Benchmark for Ba7B4S13 (C2/c)

Volume
- lab: 25.84 Å³/atom (diffraction)
- calculated, r2SCAN meta-GGA: 26.23 Å³/atom
- calculated, HSE06 hybrid DFT: 26.24 Å³/atom
- calculated, HSEsol: 25.12 Å³/atom
- calculated, r2SCAN+rVV10: 25.64 Å³/atom